Computed values

We ran PBE on B2NP (R3m) (+3% biaxial strain in the (0001) plane) (remark: without LO-TO splitting) and found that its top optical phonon is 952 cm-1. When CuPdNiZn (F-43m) is calculated with PW91, the energy of formation is -0.24 eV/atom. We ran PBE on ZnTe (F-43m) (+1% biaxial strain in the (001) plane) (remark: without LO-TO splitting) and found that its top optical phonon is 187 cm-1. As measured, unstrained ZnTe (F-43m) has a highest zone-centre phonon of 176.8 cm⁻¹ (inelastic neutron scattering at room temperature). We ran PBEsol on GaAlN2 (R-3m) (remark: without LO-TO splitting) and found that its top optical phonon is 683 cm-1. We ran PBEsol on RbPb<sub>2</sub>PBr<sub>2</sub> (P-6m2) ((0001) in-plane biaxial strain of +1%) and found that its volume is 31.7 Å³/atom. When hexagonal cadmium telluride is calculated with PBE, the bulk modulus is 37 GPa. When CdTe (F-43m) is measured, the bulk modulus is 42.9 GPa. We ran r2SCAN+D3(BJ) on KLaHf<sub>2</sub>O<sub>6</sub> (I-42m) (+3% [001] uniaxial strain) (remark: without LO-TO splitting) and found that its top optical phonon is 800 cm-1. We ran rev-vdW-DF2 on sulfur diiodide (SI<sub>2</sub>) (P4<sub>2</sub>/mnm) and found that its mean electron mass is 0.38 m_e. When PdNi<sub>6</sub>Cu<sub>2</sub>Sn<sub>3</sub> (P-3m1) is calculated with r2SCAN, the volume is 13.2 Å³/atom. When Ba<sub>3</sub>CoPtO<sub>6</sub> (C2/c) is calculated with PBE+U, the volume is 15.7 Å³/atom. We ran r2SCAN on a 2D form of TiSSe (uniaxial strain ε<sub>yy</sub> = +1.2%, y in-plane and ⊥ shortest lattice vector) and found that its density of states within about 0.2 eV of the Fermi level is 0.177 states/eV per atom, its energy relative to the unstrained cell is 0.989 meV/atom and its uniaxial stress, positive in tension is 0.873 N/m. When TaSiC2 (P3m1) (P3m1 order with 25% unlike pairs) is calculated with SevenNet-0 (machine-learned potential), the energy relative to the P63mc order is -39.83 meV/atom. We ran PBEsol on In<sub>7</sub>AlAs<sub>8</sub> (Pmm2) and found that its volume is 27.5 Å³/atom. We ran PBEsol on YScIn<sub>2</sub>N<sub>4</sub> (P4/mmm) and found that its volume is 12.8 Å³/atom. We ran PBEsol on Zr<sub>6</sub>AlSiC<sub>4</sub> (P-6m2) and found that its energy of formation is -0.86 eV/atom. When PbZnSSe (P3m1) is calculated with PET-MAD-S 1.6 (machine-learned potential), the lowest optical phonon at the zone centre (negative if imaginary) is 12.54 cm⁻¹. When HfPtS<sub>2</sub>Se<sub>2</sub> (Pm) is calculated with PET-OMAD-S+D3(BJ) (machine-learned potential), the bulk modulus is 55 GPa. We ran LDA on a 2D form of SnSSe (in the unit cell of WSSe) and found that its computed band gap is 0.00 eV. When BiO2 (I41/amd) is calculated with r2SCAN, the energy of formation is -1.01 eV/atom. We ran SevenNet-0 (machine-learned potential) on CuGaSn2O6 (R3) and found that its volume is 11.8 Å³/atom. When MgTl<sub>2</sub>FeF<sub>6</sub> (Cmmm) is calculated with PBE+U, the largest spin moment on one atom is 3.800 μB. We ran PBE on MgGeP2 (Pna21) and found that its computed band gap is 1.37 eV. Experiment gives MgGeP2 (sphalerite, F-43m) a band gap of 2.0 eV. We ran PET-OMat-S (machine-learned potential) on In2GaTlSb4 (Pm) and found that its volume is 35.4 Å³/atom. When a 2D form of TiSnS<sub>4</sub> (uniaxially strained by +3% along a shortest lattice vector) is calculated with MACE-MPA-0 (machine-learned potential), the energy relative to the unstrained cell is 7.351 meV/atom and the uniaxial stress, positive in tension is 2.067 N/m.